Computed values

HSE06 gives Bi1 Ga1 In1 Sb1 (R3m) (m/n superlattice, m = 4, n = 4) a calculated band-gap energy of 0.00 eV.
r2SCAN+SOC gives Mg3 P4 Sb2 (P-43m) a calculated band-gap energy of 0.00 eV.
PBEsol predicts that Pb2Sn2Se2TeS (P4/mmm) (3 + 3 superlattice) has a calculated band-gap energy of 0.00 eV.
HSE06@PBE gives a sheet of Mo1 Se2 (two monolayers in the same orientation, selenium above selenium) a calculated band-gap energy of 1.88 eV.
rVV10 predicts that a sheet of GaSe (two layers, parallel, Se over Se) has a calculated band-gap energy of 1.51 eV.
LDA gives Mn2Cd2AsPI2 (P3m1) (1 + 1 superlattice) a calculated band-gap energy of 0.00 eV.
HSE06@PBE predicts that M'-YTaO4 (P2/c) has a calculated band-gap energy of 5.93 eV. Experimentally, it has a band gap of 5.1 eV (powder, absorption edge and luminescence excitation).
HSE06@PBE gives Mg1 Te2 Zn1 (P-4m2) a calculated band-gap energy of 2.41 eV.
GW (G0W0 from PBEsol) gives La1 O3 Y1 (P3m1) (m/n superlattice, m = 1, n = 1) a calculated band-gap energy of 5.71 eV.
r2SCAN+D3(BJ) predicts that a sheet of Ge1 S1 Se1 (bilayer, 180° twist, Se on top of Se) has a calculated band-gap energy of 0.20 eV.
WC gives Ge4 Ni1 Pd2 Pt1 (Pm) (m/n superlattice, m = 1, n = 1) a calculated band-gap energy of 0.00 eV.
MS2 gives a sheet of Se2 Ta1 (bilayer, one layer rotated by 180°, Se directly above Ta) a calculated band-gap energy of 0.00 eV.
PBE predicts that rutile SnO2 (P42/mnm) (remark: doubtful) has a calculated band-gap energy of 0.79 eV. When it is measured, the band gap is 3.5 eV (n-type electrode).
PBEsol gives Hf1 Si2 Ti1 (Cmmm) a calculated band-gap energy of 0.00 eV.
PBE0@PBE gives a sheet of Ga1 In1 Se1 Te1 (bilayer, one layer rotated by 180°, Se directly above Te) a calculated band-gap energy of 1.42 eV.
PBEsol0 gives diamond-cubic Ge a calculated band-gap energy of 0.85 eV.